With BEEF-vdW, we obtain for Bi on the Ta site (Bi_Ta) in TaPd2 [Immm] (1 in 9) an average DOS within approximately ±0.4 eV of the Fermi level of 0.671 states/eV per atom. Calculations on half-Heusler MgNiSb [F-43m] with SG4 yield an average DOS within approximately ±0.4 eV of the Fermi level of 0.466 states/eV per atom. With HSE06, we obtain for Ta3W5 [Im-3m] an average DOS within approximately ±0.4 eV of the Fermi level of 0.476 states/eV per atom. With r2SCAN, we obtain for neutral Pt on the Au site (Pt_Au) in PtAu2 [I4/mmm] (27-atom cell) an average DOS within approximately ±0.4 eV of the Fermi level of 0.478 states/eV per atom. Calculations on As substituting for Te in 1T-SiTe2 [P-3m1] (1 in 36) with optB88-vdW (remark: doubtful) yield an average DOS within approximately ±0.4 eV of the Fermi level of 0.432 states/eV per atom. With r2SCAN, we obtain for a neutral Pd vacancy (V_Pd) (12-fold site) in Pd6Cu2Ge [P-62m] (27-atom cell) an average DOS within approximately ±0.4 eV of the Fermi level of 0.559 states/eV per atom. Calculations on CaRhNiSi2 [I-4m2] with PBEsol yield an average DOS within approximately ±0.4 eV of the Fermi level of 0.532 states/eV per atom. Calculations on Bi on the Ge site (Bi_Ge) in Hf3Ti2Ge3 [P63/mcm] (1 in 12) with r2SCAN yield an average DOS within approximately ±0.4 eV of the Fermi level of 0.543 states/eV per atom. With LDA, we obtain for a neutral Ti vacancy (7-fold site) in Zr3Ti4NiSi8 [Pm] (32-atom cell) an average DOS within approximately ±0.4 eV of the Fermi level of 0.545 states/eV per atom. With PBEsol, we obtain for Mn6Co5Ni [Immm] an average DOS within approximately ±0.4 eV of the Fermi level of 0.889 states/eV per atom, a spin polarization near the Fermi level of 58.03 % and a largest single-site spin moment (m_max) of 2.911 μ_B. With rMS-RPBEl, we obtain for MgY2Pd3Al4 [P-4m2] an average DOS within approximately ±0.4 eV of the Fermi level of 0.578 states/eV per atom. With HSE12, we obtain for Ti5Nb5Si6 [Cm] an average DOS within approximately ±0.4 eV of the Fermi level of 0.480 states/eV per atom. Calculations on Ge substituting for Ga in V6IrGa [Pm-3] (1 in 4) with rMS-RPBEl yield an average DOS within approximately ±0.4 eV of the Fermi level of 0.928 states/eV per atom. With LDA, we obtain for Cd on the Tc site (Cd_Tc) in B2 VTc (1 in 16) an average DOS within approximately ±0.4 eV of the Fermi level of 0.649 states/eV per atom. Calculations on Y on the Hf site (Y_Hf) (site 1 of 2) in Hf4MoC5 [R-3m] (1 in 16) with PBEsol (remark: doubtful: the cells may differ in a second way, such as a distortion that only some of them made, so their differences needn't come from the stated change) yield an average DOS within approximately ±0.4 eV of the Fermi level of 0.248 states/eV per atom. Calculations on NiPt [C2/m] with r²SCAN+rVV10 yield an average DOS within approximately ±0.4 eV of the Fermi level of 1.057 states/eV per atom, a spin polarization near the Fermi level of -56.12 % and a largest single-site spin moment (m_max) of 0.939 μ_B. In the lab, Ni0.5Pt0.5 (alloy, Fm-3m) shows an ordered moment of 0.28 μB (for Ni, magnetic diffuse neutron scattering). Calculations on Cu on the Pt site (Cu_Pt) in Rh7Pt [Fm-3m] (1 in 4) with PBEsol yield an average DOS within approximately ±0.4 eV of the Fermi level of 1.386 states/eV per atom. With HSE06, we obtain for Ta5Mo4 [P-3m1] an average DOS within approximately ±0.4 eV of the Fermi level of 0.681 states/eV per atom. With r²SCAN+SOC, we obtain for S on the N site (S_N) (site 2 of 2) in Zr4AuN3 [P63/mmc] (1 in 18) an average DOS within approximately ±0.4 eV of the Fermi level of 0.396 states/eV per atom. With AM05, we obtain for a neutral N interstitial (N_i) in La2Pt2Pd4B [I4/mmm] (36-atom cell) an average DOS within approximately ±0.4 eV of the Fermi level of 0.297 states/eV per atom. With HSE06, we obtain for a neutral Ru vacancy (V_Ru) (14-fold site) in Ru3CuAl4 [Pmmm] (32-atom cell) an average DOS within approximately ±0.4 eV of the Fermi level of 0.232 states/eV per atom. Calculations on neutral Co on the Zr site (Co_Zr) (next to 8 Co and 6 Zr) in Zr3Co2Zn [P4/mmm] (24-atom cell) with PBEsol yield an average DOS within approximately ±0.4 eV of the Fermi level of 0.929 states/eV per atom, a spin polarization near the Fermi level of 6.70 %, a total spin magnetic moment of the cell of 0.241 μ_B and a largest single-site spin moment (m_max) of 0.898 μ_B. Calculations on a neutral Al vacancy (V_Al) (site 1 of 5) in Ba2ZnAl7 [P-4m2] (40-atom cell) with r²SCAN+SOC yield an average DOS within approximately ±0.4 eV of the Fermi level of 0.318 states/eV per atom. Calculations on Sb on the P site (Sb_P) in Y4PSe2S [P2/m] (1 in 4) with HSE06 yield an average DOS within approximately ±0.4 eV of the Fermi level of 0.325 states/eV per atom.